First-principles data

- monoclinic LiLuSn2N4 (P2/m): DFT-r2SCAN calculated bandgap energy 2.09 eV
- monoclinic CdFeVO5 (C2/c): r2SCAN+U maximal altermagnetic spin-splitting energy 0.21 eV, average altermagnetic spin splitting 0.060 eV, stabilization energy of the best altermagnetic state over the best non-altermagnetic state 1.1 meV per magnetic atom
- CdGeO3 (P21/c): DFT-r2SCAN formation energy from the elements -1.55 eV/atom
- monoclinic Cs2AuICl6 (C2/m): r2SCAN+rVV10 net spin moment 0.00 μB per atom
- ScRh2Pb (Fm-3m): DFT-PBEsol net spin moment 0.00 μB per atom
- monoclinic BaH2B2O5 (Cm): DFT-PBE mean atomic volume 11.3 Å3/atom; vs measured: BaH2B2O5 (P2/c): volume = 9.91 Å³/atom (293 K, diffraction)
- cubic Ba2MnSbO6 (Fm-3m): DFT-PBE calculated bandgap energy 0.00 eV
- hexagonal CmPdAl (P-62m): DFT-r2SCAN maximum local magnetic moment 6.88 μB, μ_0M_s 0.00 T, magnitude of the spin polarisation of the Fermi-level density of states 0.0 %, energy advantage of parallel spin alignment over the best alternative arrangement -23 meV per magnetic atom
- cubic LiPtAl2 (Fm-3m), compare: mixture: DFT (LDA) LDA equilibrium volume 13.40 Å3/atom, formation energy in the local density approximation -0.877 eV/atom; vs measured: volume = 13.44 Å³/atom (diffraction)
- 2H delafossite cuprous aluminate: DFT-PBE density ρ 4.96 g/cm³, energy relative to the most stable decomposition products -34 meV per atom, cohesive energy 5.34 eV/atom; vs measured: CuAlO2 (rhombohedral, R-3m): density = 5.104 g/cm³ (X-ray)
- LuSBr (Pmmn): DFT-PBE density ρ 4.84 g/cm³, energy relative to the most stable decomposition products -19 meV per atom, cohesive energy 4.84 eV/atom; vs measured: density = 5.67 g/cm³ (FeOCl type, X-ray density)
- orthorhombic BaGdAuSe3 (Cmcm): r2SCAN+rVV10 modulus of rigidity 26 GPa, modulus of elasticity in tension 67 GPa